rSCAN predicts that molybdenum (Mo) (space group Im-3m) has a volume of 15.6 Å³/atom. Experiment gives it a volume of 15.59 Å³/atom (diffraction).